The (010) surface of gamma-Y2Si2O7 (space group P21/c) (10.8 Å film) was studied in HSE06@PBE, where its ionization potential equals 7.70 eV.

rhombohedral ordered In0.5Ga0.5P0.5Sb0.5 (11-20) (space group R3m, rhombohedral) (d_slab = 6.4 Å) was studied in PBE, where its mean distance to the nearest neighbour equals 2.536 Å, its distance between the film's outermost nuclei equals 5.239 Å and its shortest distance between two atoms equals 2.403 Å.

rhombohedral RuMgN2 (space group R3m, rhombohedral) was studied in PBEsol (remark: doubtful: it includes the strain energy of another functional's geometry), where its energy of formation equals -0.23 eV per atom.

Within PBEsol, Ga substituting for Ge (site 5 of 9) in SnGe9 (space group Cm) (1 in 27) is found to have a lattice constant a of 7.049 Å, a lattice constant b of 4.070 Å, a lattice constant c of 16.87 Å, a mean distance from the doped site to its 4 nearest neighbours of 2.452 Å and a change in volume per atom of -0.197 %.

orthorhombic NiPtZr2 (010) (space group Amm2, orthorhombic) (d_slab = 8.4 Å) was studied in PBEsol, where its work function equals 3.71 eV.

Within PBE, cubic TlTi3N (space group Pm-3m, cubic) is found to have a lattice constant a of 4.212 Å, a density of 8.046 g/cm³, a mean distance to the nearest neighbour of 2.280 Å and a mean distance from Tl to its 12 nearest neighbours of 2.978 Å. Measurements on it find a = 4.191 Å (powder).

Within LDA, the (11-20) surface of wurtzite CuCl (space group P63mc) (7.7 Å film) is found to have a calculated smallest direct gap of 1.371 eV. Experimentally, bulk CuCl (F-43m) has a band gap of 3.4 eV (direct).

Within PBEsol, rhombohedral AlAgAu (11-20) (space group R3m, rhombohedral) (d_slab = 4.4 Å) is found to have a mean distance to the nearest neighbour of 2.556 Å, a distance between the film's outermost nuclei of 3.008 Å and a shortest distance between two atoms of 2.502 Å.

Within PBE, YTaO4 (space group I-4m2) is found to have a hole mass (harmonic mean over directions) of 2.919 m_e.

A neutral Vac_N center in willemite-II silicon nitride (periodic cell with 28 atoms) was studied in LDA, where its calculated widest gap near the Fermi level equals 1.839 eV and its calculated gap between filled and empty levels equals 0.000 eV. Measurements on undoped Si3N4 (amorphous) find a band gap of 5.0 eV (298 K).

Within LDA, beta-gallium(III) oxide (100) (space group C2/m, monoclinic) (d_slab = 17.9 Å) (remark: doubtful: it includes the strain energy of another functional's geometry) is found to have a surface energy of 0.89 J/m².

A two-dimensional (2D) nanosheet of ordered In0.75Ga0.25Se0.75S0.25 was studied in PBEsol, where its ionization potential equals 6.03 eV.

The (11-20) surface of Al4P3As (space group R3m) (7.8 Å film) was studied in PBEsol, where its electron affinity equals 4.45 eV.

Within LDA, a neutral Vac_F center in LiF (lithium fluoride) (periodic cell with 54 atoms) is found to have a net spin moment of the cell of 1 μB and a largest spin moment on one atom of 0.029 μB.

monoclinic ordered NaCl0.6I0.4 (space group C2/m, monoclinic) was studied in PBE, where its shortest distance between two atoms equals 2.791 Å.

Within PBE, the (101) face of tetragonal Ni2B (dinickel boride) (space group I4/mcm, tetragonal) (d_slab = 4.9 Å) is found to have a mean distance to the nearest neighbour of 2.046 Å, a distance between the film's outermost nuclei of 3.540 Å and a shortest distance between two atoms of 2.044 Å.

A Mo_Nb center (next to 6 N) in trigonal Nb2TaCN2 (space group P3m1, trigonal) (sublattice concentration 1/8) was studied in PET-MAD-S 1.6 (machine-learned potential), where its substitution energy equals 1.56 eV.

Within PBEsol, a neutral H interstitial in SnSi2Ge3 (space group I-4m2) (30-atom cell) is found to have a calculated gap between filled and empty levels of 0.000 eV.

Within PBEsol, a neutral Ta_i center in trigonal NbTaC (space group P3m1, trigonal) (periodic cell with 27 atoms) is found to have a density of states within about 0.4 eV of the Fermi level of 0.391 states/eV per atom.

The (11-20) face of trigonal LaYO3 (lanthanum yttrium oxide) (space group P3m1, trigonal) (d_slab = 5.7 Å) was studied in PBEsol, where its surface energy equals 1.27 J/m².

Within LDA, a neutral Va_O center (next to 2 Nb and 1 Ti) in triclinic VNbTi2O8 (space group P1, triclinic) (periodic cell with 36 atoms) is found to have a mean outward shift of the defect site's first shell of neighbours of -0.031 Å and a largest shift of a host atom of 0.154 Å.

trigonal Ga2AlIn3N6 (space group P31m, trigonal) was studied in GFN1-xTB (tight binding), where its bulk modulus equals 85 GPa.

beta-diantimony tetroxide (001) (d_slab = 11.7 Å) was studied in MACE-MPA-0 (machine-learned potential), where its surface energy equals 1.19 J/m².

The (100) surface of WMo (space group Cmmm) (6.3 Å film) was studied in MACE-MPA-0 (machine-learned potential), where its surface energy equals 3.65 J/m².